Computed values

[DFT (r2SCAN)] B₂Al₃P₄As (R3m), silicon incorporated on the phosphorus sublattice (site 2 of 4), substitution level 1/16: lattice constant a = 3.620 Å, lattice constant c = 46.02 Å, mean distance from the doped site to its 4 nearest neighbours = 2.239 Å, change in volume per atom = -0.162 %
[DFT-PBE] rocksalt barium monosulfide (Fm-3m), nitrogen incorporated on the sulfur sublattice, N doping level: 25%: lattice constant a = 6.349 Å, mean distance from the doped site to its 6 nearest neighbours = 3.201 Å, change in volume per atom = -3.667 %
[MACE-MPA-0 (machine-learned potential)] Sn2Si3Ge5 (I-4m2), Sb substituting for Si (site 2 of 2), 1 in 9: substitution energy = 0.16 eV
[PET-OMat-S (machine-learned potential)] CuAg₇Cd₄ (P-3m1): highest zone-centre vibration of the computed cell = 235.3 cm⁻¹
[DFT-PBEsol] SnGeSi (P3m1), neutral vacancy on the silicon sublattice (next to 3 Si and 1 Sn), 24-site supercell, all Δμ = 0 relative to the elemental phases: defect formation energy = 1.26 eV
[DFT-PBEsol] PtTe2 (P-3m1), (11-20) surface, 6.1 Å film: density of states within about 0.2 eV of the Fermi level = 0.448 states/eV per atom
[DFT-PBE] w-boron nitride (P6₃mc): volume = 6.0 Å³/atom; vs experiment: BN (F-43m): volume = 5.91 Å³/atom (diffraction)
[DFT-PBE] Re₇B₃ (P6₃mc): density of states within about 0.4 eV of the Fermi level = 0.527 states/eV per atom
[DFT-PBE] beta-cristobalite silicon(IV) oxide(110) slab (I-42d), t_film = 10.7 Å: ionization energy = 8.16 eV; vs experiment: SiO2 (amorphous): ionisation energy = 9.4 eV
[DFT-PBEsol] copper gallium ditelluride (CuGaTe₂) (R3m), magnesium incorporated on the copper sublattice, substitution level 1/7: lattice constant a = 4.306 Å, lattice constant c = 20.69 Å, mean distance from the doped site to its 4 nearest neighbours = 2.762 Å, change in volume per atom = 2.921 %
[r2SCAN+D3(BJ)] monoclinic gallium sesquioxide, phosphorus incorporated on the oxygen sublattice (site 1 of 3), substitution level 1/18: theoretical widest gap near the Fermi level = 1.815 eV, theoretical gap between filled and empty levels = 0.000 eV; vs experiment: undoped Ga2O3 (beta, monoclinic, C2/m): band gap = 4.85 eV
[DFT-PBE] InScO₃(001) slab (C2/m), t_film = 19.7 Å (remark: doubtful: it includes the strain energy of another functional's geometry): surface energy = 0.69 J/m2